formula & space group & case & functional & remark & result & measured \\
\hline
orthorhombic Nb$_{2}$WMoS$_{8}$ & Pmm2 & +2% biaxial strain in the (010) plane & LDA & - & theoretical band gap 0.0 eV & - \\
cubic CoSi & Fm-3m & - & LDA & - & volume 12 Å³/atom & - \\
wurtzite AlP & P6$_{3}$mc & - & r2SCAN & - & theoretical band gap 2.3 eV & AlP (F-43m): band gap 2.45 eV (300 K, indirect absorption edge) \\
ordered InSe$_{0.5}$S$_{0.5}$ & - & two-dimensional crystal, +1.2% biaxial strain in its plane & PBEsol & doubtful & ionization energy 6.2 eV & - \\
AuBr & I41/amd & - & GW (G0W0 from PBE) & - & theoretical smallest direct gap 3.367 eV & - \\
tetragonal NbZrO$_{4}$ & P4/mmm & +3.6% uniaxial strain along [110], other dimensions held & TPSS & - & density of states within about 0.2 eV of the Fermi level 0.730 states/eV per atom & - \\
monoclinic Zr$_{3}$Nb$_{2}$Cr$_{3}$N$_{8}$ & Pm & - & r2SCAN & - & density of states within about 0.4 eV of the Fermi level 0.258 states/eV per atom; spin polarisation near the Fermi level -18.63 %; largest spin moment on one atom 2.241 μB & - \\
CuPt-ordered Ga$_{0.5}$Al$_{0.5}$As & - & - & PBEsol0 & doubtful: the k-mesh, or the interpolation on it, may be too coarse & theoretical band gap 2.3 eV & - \\
orthorhombic TiNiGe$_{2}$ & Pmn2$_{1}$ & -1.5% biaxial strain in the (001) plane & r2SCAN & - & lattice constant a 3.801 Å; lattice constant b 5.832 Å; lattice constant c 5.212 Å; density 7.238 g/cm³; mean distance to the nearest neighbour 2.429 Å; shortest distance from Ni to its first shell of neighbours 2.376 Å & - \\
nitratine (NaNO3) & R-3c & -1% biaxial strain in the (0001) plane & PET-MAD-S 1.6 (machine-learned potential) & without LO-TO splitting & top optical phonon 1370 cm-1 & NaNO3 (R-3c): highest zone-centre phonon 1384 cm⁻¹ (powder, film, micro-Raman) \\
θ-CuGa$_{2}$ & - & +3% biaxial strain in the (001) plane & PBEsol & - & volume 16 Å³/atom & unstrained CuGa2 (P4/mmm): volume 15.59 Å³/atom (diffraction) \\
cubic LaH$_{2}$ & - & -0.75% uniaxial strain along [001] & PBEsol & - & density 5.355 g/cm³; mean distance to the nearest neighbour 2.421 Å; shortest distance from H to its first shell of neighbours 2.421 Å; longest distance from H to its first shell of neighbours 2.421 Å; mean transverse strain 0.278 % & unstrained LaH2 (fcc, Fm-3m): density 5.14 g/cm³ \\
tetragonal Cu$_{2}$CdGeO$_{4}$ & I4mm & on the lattice of Cu2CdSnO4 & r2SCAN & - & density of states within about 0.2 eV of the Fermi level 0.380 states/eV per atom & - \\
orthorhombic ScPb$_{2}$TaO$_{6}$ & Amm2 & - & MACE-MPA-0 (machine-learned potential) & - & lowest optical phonon at the zone centre (negative if imaginary) 38.97 cm⁻¹ & - \\
elpasolite Cs$_{2}$LiYCl$_{6}$ & Fm-3m & at 1.5 GPa & HSE06+D3(BJ) & - & theoretical smallest direct gap 6.332 eV & Cs2LiYCl6 (Fm-3m) at ambient pressure: band gap 7.5 eV (estimate from optical spectroscopy) \\
ZnTe & F-43m & -1% biaxial strain in the (110) plane & SevenNet-l3i5 (machine-learned potential) & - & energy relative to the unstrained cell 1.575 meV/atom; mean in-plane stress, positive in tension -0.859 GPa & - \\
tetragonal LiBiO$_{2}$ & P4mm & - & rev-vdW-DF2 & without LO-TO splitting & top optical phonon 470 cm-1 & - \\
orthorhombic Ag$_{2}$SiO$_{3}$ & Cmcm & - & PBE & - & mean electron mass 0.61 m_e & - \\
SrBi2O4 & - & sheet, +1.5% biaxial strain in its plane & HSE06@PBE & - & electron affinity 1.8 eV & - \\
orthorhombic MgCdSeTe & Pmm2 & - & LDA & - & volume 30 Å³/atom & - \\
orthorhombic NbWO$_{4}$ & Cmmm & -0.8% uniaxial strain along [100] & PBE & - & volume 12 Å³/atom & - \\
rhombohedral BaTiO$_{3}$ & - & - & GW (G0W0 from PBE) & - & theoretical band gap 4.3 eV & BaTiO3 (perovskite, P4mm): band gap 3.3 eV (approximate) \\
Mn2AuZn & P4/mmm & +2.25% shear strain between [001] and [110] & PBEsol & - & mean distance to the nearest neighbour 2.624 Å; shortest distance from Zn to its first shell of neighbours 2.611 Å; longest distance from Zn to its first shell of neighbours 3.188 Å & - \\
Al4TeSe2S & P3m1 & +0.8% uniaxial strain along [1-100] & PBE+D3(BJ) & - & mean transverse strain -0.180 % & - \\
FeNiB2 & Pmn21 & +4.5% shear strain between [001] and [010] & PBE & doubtful & density of states within about 0.2 eV of the Fermi level 0.392 states/eV per atom & - \\
orthorhombic AlSb & Immm & - & PBE & - & density of states within about 0.4 eV of the Fermi level 0.352 states/eV per atom; highest zone-centre vibration of the computed cell 229.9 cm⁻¹ & - \\
trigonal HfTiVN$_{3}$ & P-3m1 & on the lattice of HfTiNbN3 & optB88-vdW & - & density of states within about 0.4 eV of the Fermi level 0.599 states/eV per atom & - \\
trigonal Cd$_{3}$SiS & P3m1 & on the lattice of Ca3SiS & LDA & - & density of states within about 0.2 eV of the Fermi level 0.254 states/eV per atom & - \\
trigonal In$_{2}$Ge$_{2}$O$_{5}$ & P-3m1 & - & rev-vdW-DF2 & - & mean electron mass 0.18 m_e & - \\
ZnPbSeTe & P3m1 & - & PW91 & - & hole mass (harmonic mean over directions) 0.393 m_e & - \\
tetragonal BaSrTi$_{2}$O$_{6}$ & P4mm & - & r2SCAN & - & theoretical band gap 2.2 eV & Ba0.5Sr0.5TiO3 (alloy, Pm-3m): optical gap 3.2 eV (film, spin-coated at 8000 rpm on Si, annealed at 850 C, Tauc plot from reflectance) \\
orthorhombic AsNbO$_{4}$ & Pnna & - & MACE-MPA-0+D3(BJ) (machine-learned potential) & - & highest zone-centre vibration of the computed cell 888.1 cm⁻¹ & - \\